* MgIn$_7$La$_4$Pt$_2$Li$_2$ (P1): MACE-MPA-0 (machine-learned potential) volume 24.3 Å³ per atom
* Tl$_7$InTe$_4$ (P3m1): DFT (PBEsol) volume 33.1 Å³ per atom
* Ag$_2$CdSiSeTe$_3$ (Cm): hybrid DFT (HSE06) volume 30.2 Å³ per atom
* TiRhCuSn (F-43m): DFT (PBEsol) volume 15.1 Å³ per atom
* Hf$_2$PdCu$_2$ (P4/mbm): SevenNet-l3i5 (machine-learned potential) (remark: doubtful: it relaxed to a cell whose proportions differ from the given one's by over 8%) volume 16.5 Å³ per atom
* AuBS$_2$ (P2$_1$): PET-OMat-S (machine-learned potential) volume 18.4 Å³ per atom
* Hf$_3$Ru$_4$In (C2/m): DFT (r2SCAN) volume 16.7 Å³ per atom
* NaMnCl3 (R-3): SevenNet-0 (machine-learned potential) volume 24.0 Å³ per atom; vs observed: volume = 23.36 Å³/atom (diffraction)